* Au2AgIn2Sn intermetallic (space group #115), -2.25% biaxial strain in the (001) plane: DFT-LDA mean density of states in a window of roughly ±0.2 eV centred on EF 0.330 states/eV per atom
* LaCoH6 (space group R-3m), -1% biaxial strain in the (0001) plane: DFT-LDA energy difference ΔE with respect to the unstrained lattice 0.910 meV/atom, ⟨σ∥⟩ (tension positive) -1.882 GPa
* MgCaO2 (space group Pmmn): HSE computed minimum vertical band gap 5.867 eV
* CaAg2Ga3 intermetallic (space group #191): r²SCAN average volume per atom 19 A^3/atom
* GaPSSe3 (space group #1): PET-OMAD-S (machine-learned potential) E_f -0.3 eV/atom
* Cu2TlAlS3Se (space group P1): PET-MAD-S 1.6 (machine-learned potential) polycrystalline shear modulus in the Voigt-Reuss-Hill approximation 26.82 GPa, Hill-averaged Young's modulus 71.28 GPa, VRH Poisson's ratio 0.329, longitudinal wave velocity of the polycrystalline aggregate 4.472 km s⁻¹, vt (polycrystal) 2.257 km s⁻¹, θD from the mean sound velocity 272.9 K
* ordered AlP0.5Sb0.5 (space group #115), +1% biaxial strain in the (110) plane: MACE-MPA-0 (machine-learned potential) average volume per atom 25 A^3/atom
* rock-salt ScSe (space group Fm-3m), +2% biaxial strain in the (001) plane: r²SCAN mean density of states in a window of roughly ±0.2 eV centred on EF 0.640 states/eV per atom, mean Fermi velocity ⟨vF⟩ 6.310 10⁵ m/s, energy difference ΔE with respect to the unstrained lattice 11.19 meV/atom, ⟨σ∥⟩ (tension positive) 4.107 GPa
* Mg2Si (space group Fm-3m), +1.5% shear strain between [001] and [110]: HSE12 computed minimum vertical band gap 2.725 eV; vs lab value: unstrained Mg2Si (Fm-3m): smallest direct gap 2.17 eV (roughly, at 77 K, by reflectivity)
* BaZn2PtAu intermetallic (space group #107): optB88-vdW average volume per atom 22 A^3/atom
* ordered RbNa0.5Li0.5Se (space group #115): GW (G₀W₀@HSE06) computed energy band gap 4.2 eV
* thallium gallium chloride (TlGaCl6) (space group #148): r²SCAN εs 21
* MgCd2STe2 (space group P3m1): DD-RSH-CAM computed energy band gap 2.0 eV
* Pb3GeSi6 (space group #160): r²SCAN average volume per atom 26 A^3/atom
* NbWCN (space group #109): GGA-PBEsol E_f -0.4 eV/atom
* ordered Sc0.5In0.125Al0.375N (space group #160): GGA-PBEsol (remark: without LO-TO splitting) highest phonon wavenumber at q = 0 (without LO–TO splitting) 718 cm⁻¹
* yttrium iron aluminum carbide (YFe2Al2C) (space group #123): r²SCAN mean density of states in a window of roughly ±0.4 eV centred on EF 0.411 states/eV per atom, ω_max(Γ) of the simulation cell 713.1 cm⁻¹
* double perovskite Sr2AlTaO6 (space group #225): r²SCAN softest optical mode frequency at q = 0 (negative if unstable) 47.21 cm⁻¹
* WAg8 intermetallic (space group #139): GGA-PBEsol softest optical mode frequency at q = 0 (negative if unstable) -43.80 cm⁻¹
* yttrium scandium gallium nitride (YScGaN3) (space group #156), +1% uniaxial strain along [1-100]: GGA-PBEsol energy difference ΔE with respect to the unstrained lattice 0.623 meV/atom, uniaxial stress (+ tensile, − compressive) 1.738 GPa
* magnesium platinum silicide (Mg2PtSi2) (space group #127): HSE average volume per atom 17 A^3/atom
* CaMgAg intermetallic (space group #107): SCAN average volume per atom 24 A^3/atom
* ordered MnS0.25Te0.75 (space group #160): HSE (remark: not the ground state) maximum atom-resolved spin moment 4.679 μB
* Sr2GeO4 (space group #11): WC computed minimum vertical band gap 3.570 eV